Simulation summary

crystal  space group  case  measured  functional  result
Al2TaNbN4O2  P1  -2.4% uniaxial strain along [100]  -  HSE03  calculated energy gap 3.8 eV
BiScO₃  Pnma  -  -  SevenNet-l3i5+D3(BJ) (machine-learned potential)  E_form -2.5 eV atom⁻¹
SnSe  -  2D slab  -  PW91  calculated minimum vertical band gap 0.793 eV
MgCdZnTe₃  P3m1  -  -  LDA  mean atomic volume 31 Å³/atom
NbNO₅  P4/nmm  -  -  MACE-MPA-0 (machine-learned potential)  elastic stiffness constant C44 32.33 GPa; Poisson's ratio (Hill) 0.318; longitudinal wave speed cL in a polycrystal 6.961 km s⁻¹; vt (polycrystal) 3.597 km s⁻¹; Debye temperature derived from elastic moduli 532.3 K
Mg2C  Fm-3m  -  -  GW (G₀W₀@PBE)  calculated minimum vertical band gap 2.194 eV
W₃Ag  P2/m  under biaxial strain of +1% in the (010) plane  -  PBEsol  density of states within about 0.2 eV of the Fermi energy 0.715 states/eV per atom
Mo₂Co  Fm3̄m  -  -  WC  density of states within about 0.2 eV of the Fermi energy 1.295 states/eV per atom; avg. Fermi velocity vF 3.357 10⁵ m/s
Ga₅PAs₄  R3m  -  Ga5PAs4 (alloy, F-43m): band gap 1.62 eV (300 K)  r²SCAN  calculated energy gap 1.1 eV
Pb₂SbVO₆  Amm2  under biaxial strain of +1.5% in the (100) plane  -  PBE  distance from vanadium to the furthest atom in its first coordination sphere 1.768 angstrom; relative change in the (100) interplanar spacing -0.576 %
Si₃GeSn₂  Imm2  under biaxial strain of +1% in the (001) plane  -  r²SCAN  energy difference ΔE with respect to the unstrained lattice 1.832 meV atom⁻¹; mean in-plane stress σ∥ (positive = tensile) 1.215 GPa
MgCdSn₂O₆  R3  under 5 GPa  -  SevenNet-l3i5 (machine-learned potential)  mean atomic volume 12 Å³/atom
Pb₃CdS₄  Pmmm  under biaxial strain of -1% in the (001) plane  -  SevenNet-0 (machine-learned potential)  mean atomic volume 25 Å³/atom
Ta₃NbO₁₀  Pm  under 20 GPa  -  PBEsol  mean atomic volume 13 Å³/atom
Cd₄SeTe₃  R3m  under biaxial strain of +2% in the (101̄0) plane  -  SCAN  calculated minimum vertical band gap 0.505 eV
MgGeN₂  P3m1  under biaxial strain of +1.6% in the (0001) plane  -  PET-MAD-S 1.6 (machine-learned potential)  energy difference ΔE with respect to the unstrained lattice 6.106 meV atom⁻¹; mean in-plane stress σ∥ (positive = tensile) 4.952 GPa